DFT results

compound	space group	system	theory	remark	result	lab value
rhombohedral Zr2ZnGa3	R-3m, No. 166	neutral vacant Zr site, simulation box of 24 atoms	DFT-r2SCAN	-	DOS within ~0.4 eV of E_F 0.406 states/eV per atom	-
hexagonal Sc3CoIn3Ge2(10-10) slab	P-62m, No. 189	12.1 Å thin film	DFT (LDA)	-	WF 3.87 eV	-
trigonal FeCo5(10-10) slab	P-3m1, No. 164	13.6 Å thin film	DFT-HSE06	doubtful: the cells may differ in a second way, such as a distortion that only some of them made, so their differences needn't come from the stated change	total magnetic moment per atom 2.03 μB per atom	-
monoclinic ordered BeGeP0.5As1.5	C2, No. 5	-	DFT-r2SCAN	-	directionally averaged hole effective mass (harmonic mean) 0.205 mₑ; isotropic shear modulus μ (Hill approximation) 60.97 GPa; E_VRH 146.1 GPa; ν_H 0.198; longitudinal acoustic velocity (polycrystalline average) 5.977 km/s; S-wave velocity of the polycrystalline material 3.668 km/s	-
AgH3NBr	P21/m	-	r2SCAN+D3(BJ)	-	computed largest energy gap near the Fermi level 2.746 eV; computed energy gap between occupied and unoccupied states 2.746 eV	-
orthorhombic Al2Ga2N2PSb	Amm2, No. 38	-	DFT-HSE06	-	DOS within ~0.4 eV of E_F 0.115 states/eV per atom	-
NiAs-type AlP(11-20) slab	-	5.4 Å thin film	DFT (LDA)	-	WF 5.59 eV	-
hexagonal Hf6CuTe2	P-62m, No. 189	-	DFT-HSE06	-	computed band-gap energy 0.00 eV	-
hexagonal BaAu5	P6/mmm, No. 191	-	SevenNet-l3i5 (machine-learned potential)	-	mean atomic volume 23.6 Å³/atom	volume = 21.23 Å³/atom (diffraction)
YNi2Sb2	-	slab cut parallel to the (100) plane, ~9 Å thick, indexed on the ordered crystal's axes, outermost Ni replaced by Fe	DFT-r2SCAN	-	total magnetic moment per atom 0.26 μB per atom	-
wurtzite-stannite Cu2MnSiS4	-	-	DFT-HSE06	-	computed largest energy gap near the Fermi level 2.515 eV; computed energy gap between occupied and unoccupied states 2.515 eV; largest atomic spin magnetic moment 4.469 μ_B	ordered moment = 4.1 μB (for Mn, give or take 0.1, at 2 K, by neutron diffraction, on a powder)
orthorhombic Zr8CrFe2Pt	C222, No. 21	-	optPBE-vdW	-	total magnetic moment per atom 0.04 μB per atom	-
CuAlTe2	-	ultrathin sheet	HSEsol	-	valence band maximum below the vacuum level 5.19 eV	-
orthorhombic Ti5VGa6	Immm, No. 71	neutral vacant Ga site (next to 4 Ga, 6 Ti and 2 V), simulation box of 36 atoms	r2SCAN+SOC	-	DOS within ~0.4 eV of E_F 0.661 states/eV per atom	-
half-Heusler ScPtSn(110) slab	-	11.2 Å thin film	DFT-PBEsol	-	computed band-gap energy 0.00 eV	-
orthorhombic Hf2Ti2Mn3Ir	Pmmm, No. 47	-	DFT-r2SCAN	doubtful	heat of formation -0.31 eV per atom	-
rhombohedral Co3PdNi(11-20) slab	R3m, No. 160	8.9 Å thin film	DFT-PBEsol	-	surface energy 2.31 J/m2	-
Zr4CoPt	I422	(100) surface, 9.7 Å film	r2SCAN+rVV10	-	surface energy 2.14 J/m2	-
Ta5Cr	Cmmm	(100) surface, 9.2 Å film	BEEF-vdW	doubtful: it includes the strain energy of another functional's geometry	surface energy 2.49 J/m2	-
monoclinic SrAg5Al7	Cm, No. 8	neutral vacant Ag site (12-fold site), simulation box of 26 atoms	r2SCAN+D3(BJ)+SOC	-	DOS within ~0.4 eV of E_F 0.252 states/eV per atom	-
Sn7Ge3Si4	P1	neutral Si vacancy (site 1 of 4), 42-atom cell	DFT-PBEsol	-	largest displacement magnitude among host-lattice atoms 1.986 Å	-
monoclinic Y6SbP2S3	C2/m, No. 12	-	AM05	-	DOS within ~0.4 eV of E_F 0.311 states/eV per atom	-
cubic MgV4S8	F-43m, No. 216	-	PET-OMat-S+D3(BJ) (machine-learned potential)	-	heat of formation -1.06 eV per atom	-
trigonal Pt2Al3	P-3m1, No. 164	Bi on the Pt site, 1 of 12 replaced	DFT-PBEsol	-	substitution energy E_sub 5.11 eV	-
monoclinic BaTiO3	P21/m, No. 11	Sc on the Ba site, 1 of 6 replaced	DFT-PBEsol	-	substitution energy E_sub 0.43 eV	-
tetragonal ZrNbN	P4/nmm, No. 129	-	DFT-PBEsol	-	DOS within ~0.2 eV of E_F 0.450 states/eV per atom; isotropic shear modulus μ (Hill approximation) 101.9 GPa; E_VRH 264.0 GPa; elastic stiffness constant C11 315.7 GPa; elastic stiffness constant C12 176.0 GPa; elastic stiffness constant C13 138.8 GPa	-
cubic CsLiSeO4	F-43m, No. 216	-	DFT-HSE06	-	heat of formation -1.47 eV per atom	-
hexagonal TiNi2(10-10) slab	P63/mmc, No. 194	12.2 Å thin film	DFT-r2SCAN	-	surface energy 2.37 J/m2	-
rhombohedral Ba6PtAu2P	R3, No. 146	-	DFT-r2SCAN	-	DOS within ~0.4 eV of E_F 0.738 states/eV per atom	-
tetragonal SrIn4Ga3	P4/mmm, No. 123	neutral vacant Sr site, simulation box of 32 atoms	DFT-HSE06	-	DOS within ~0.4 eV of E_F 0.287 states/eV per atom	-
tetragonal K2NaSbO4	I-4, No. 82	-	mTASK	-	computed largest energy gap near the Fermi level 5.323 eV; computed energy gap between occupied and unoccupied states 5.323 eV	-
AgCu2VSe4	P-42m	neutral Ag-on-V antisite, 32-atom cell	DFT-PBEsol	doubtful: the moment doesn't fit the electron count, so bands are partly filled on this k-mesh	total spin moment m_s of the cell 0.924 μ_B; largest atomic spin magnetic moment 0.081 μ_B	-